First-principles data

* hexagonal Na2O2 (space group P-62m, hexagonal): rVV10 formation energy from the elements -1.25 eV/atom [lab value: formation enthalpy -510.9 kJ/mol, or -1.324 eV/atom (298 K)]
* wolframite-type MgWO4 (space group P2/c): r2SCAN meta-GGA a-axis lattice constant 4.685 Å, b lattice parameter 5.687 Å, c-axis length 4.923 Å, β 90.50 deg [lab value: a = 4.689, b = 5.675, c = 4.928 Å (wolframite, powder x-ray diffraction, on the paper's own axes)]
* matlockite-type ClFSr (space group P4/nmm, tetragonal): PBE0 formation energy from the elements -3.44 eV/atom
* trigonal Cs2F6Hf (space group P-3m1, trigonal): PBE+D3 average volume per atom 20.2 Å3/atom [lab value: volume 19.65 Å³/atom (diffraction)]
* alpha-O5V2: DFT (PBE) calculated minimum direct energy gap 2.34 eV [lab value: smallest direct gap 2.3 eV (powder, diffuse reflectance)]
* orthorhombic Bi2Ca (space group Cmcm, orthorhombic): BEEF-vdW a-axis lattice constant 4.845 Å, b lattice parameter 17.473 Å, c-axis length 4.627 Å [lab value: a = 4.697, b = 17.069, c = 4.613 Å (diffraction, on the paper's own axes)]
* monoclinic ClI (space group P21/c, monoclinic): r2SCAN meta-GGA calculated bandgap 2.01 eV
* monoclinic Bi2CdS4 (space group C2/m, monoclinic): OFR2 a-axis lattice constant 13.035 Å, b lattice parameter 3.967 Å, c-axis length 14.606 Å, β 116.10 deg [lab value: a = 13.12, b = 3.986, c = 14.623 Å (single crystal, 296.2 K, single-crystal X-ray diffraction, on the paper's own axes)]
* monoclinic K2O4W (space group C2/m, monoclinic): SCAN a-axis lattice constant 12.299 Å, b lattice parameter 6.048 Å, c-axis length 7.505 Å, β 115.83 deg [lab value: a = 12.39, b = 6.105, c = 7.56 Å (crystal structure determination, on the paper's own axes)]
* tetragonal Be12Ti (space group I4/mmm, tetragonal): DFT-LDA shear modulus of a randomly oriented polycrystal 146 GPa, Young's modulus of a randomly oriented polycrystal 322 GPa, effective isotropic Poisson ratio 0.107, C11 383 GPa, C12 0.2 GPa, C13 36.8 GPa [lab value: shear modulus 127 GPa (ceramic, ultrasonic velocity), Young's modulus 282 GPa (D2b), Poisson's ratio 0.099 (D2b)]
* monoclinic CuP2 (space group P21/c, monoclinic), on the r2SCAN structure: HSE06 hybrid DFT calculated bandgap 1.53 eV [lab value: band gap 1.55 eV (optical absorption edge at room temperature)]
* chalcopyrite-type P2SnZn: BEEF-vdW bulk modulus B0 63 GPa [lab value: bulk modulus 69.4 GPa (chalcopyrite, 298 K)]
* orthorhombic H2O2Sr (space group Pnma, orthorhombic): HSE06 hybrid DFT average volume per atom 11.9 Å3/atom
* tetragonal Ca2MgO7Si2 (space group P-421m, tetragonal): r2SCAN meta-GGA total (electronic + ionic) dielectric constant 10.6 [lab value: static permittivity 11.83 (in the basal plane, two-terminal capacitance at 1 MHz)]
* Heusler Co2GaV: optB86b-vdW magnetic moment 0.50 μB/atom [lab value: saturation moment per atom 0.487 μB (L2_1)]
* layered CoLiO2 (space group R-3m, rhombohedral): DFT (PBE) (remark: without LO-TO splitting) highest Γ-point phonon frequency 569 cm^-1 [lab value: highest zone-centre phonon 595 cm⁻¹ (rhombohedral layered, Raman spectroscopy)]
* orthorhombic I2Mo (space group Cmce, orthorhombic): MS2 average volume per atom 38.0 Å3/atom [lab value: volume 34.64 Å³/atom (diffraction)]
* Ni2MnGa (space group Fm-3m): r2SCAN meta-GGA Ni spin moment 0.56 μ_B, Mn spin moment 3.65 μ_B [lab value: ordered moment 0.24 μB (L2_1, for Ni, extrapolated to 0 K, polarised neutron scattering), ordered moment 3.84 μB (L2_1 austenite, for Mn, neutron diffraction)]
* ferroelectric NNaO2: PBE0 formation energy from the elements -0.86 eV/atom [lab value: formation enthalpy -85.9 kcal/mol (298 K)]
* monoclinic BiO8Se2V (space group P21/c, monoclinic): r2SCAN+rVV10 cohesion energy 4.45 eV/atom
* cubic B6Ce (space group Pm-3m, cubic): DFT (PBE) C33 480 GPa, C44 72.9 GPa, C66 72.9 GPa [lab value: C44 81 GPa (CsCl-type)]
* K2Ce(PO4)2 (space group I41/amd), on the r2SCAN structure: B3LYP calculated bandgap 3.39 eV [lab value: K2Ce(PO4)2 (P21/c): band gap 2.46 eV (optical absorption)]
* CdCl2-type I2Ni (space group R-3m, rhombohedral), on the r2SCAN+D4 structure: HSE06 hybrid DFT (remark: on the structure from r²SCAN+D4, of the electrons alone, at long wavelengths) index of refraction (n) 2.35, double refraction 0.345
* rocksalt EuSe: HSEsol frequency of the q = 0 transverse optical mode 127 cm^-1 [lab value: zone-centre TO phonon 127 cm⁻¹ (face centered cubic)]
* AgCl6Cs2Sb double perovskite: AM05 a-axis lattice constant 10.689 Å [lab value: a = 10.664 Å (single crystal, 213 K, single-crystal X-ray diffraction)]
* monoclinic Ba(IO3)2·H2O (space group C2/c, monoclinic): MS2 average volume per atom 15.0 Å3/atom [lab value: volume 14.91 Å³/atom (diffraction)]
* NbSe3 (space group P21/m): HSE06+D3 shear modulus of a randomly oriented polycrystal 38.9 GPa, Young's modulus of a randomly oriented polycrystal 96.1 GPa, effective isotropic Poisson ratio 0.234, C11 84.9 GPa, C12 23.7 GPa, C13 34.5 GPa [lab value: Young's modulus 250 GPa (298 K, along chain axis, vibrating reed)]
* InSb2Se4Br (space group C2/m): BEEF-vdW average volume per atom 30.4 Å3/atom [lab value: volume 27.35 Å³/atom (293 K, diffraction)]
* orthorhombic IrSe2 (space group Pnma, orthorhombic): MS2 a-axis lattice constant 20.966 Å, b lattice parameter 3.752 Å, c-axis length 5.935 Å [lab value: a = 20.94, b = 3.74, c = 5.93 Å (diffraction, on the paper's own axes)]
* monoclinic Ga2S3 (space group Cc): vdW-DF-cx a-axis lattice constant 11.089 Å, b lattice parameter 6.379 Å, c-axis length 7.028 Å, β 121.02 deg [lab value: a = 11.121, b = 6.409, c = 7.012 Å (powder, synchrotron X-ray diffraction, on the paper's own axes)]
* Heusler Co2GaTi: rVV10 magnetic moment 0.25 μB/atom [lab value: saturation moment per atom 0.2 μB (L2_1)]
* C15 Ir2Sc (space group Fd-3m, cubic): optB88-vdW formation energy from the elements -0.79 eV/atom [lab value: formation enthalpy -199 kJ/mol (by direct synthesis calorimetry)]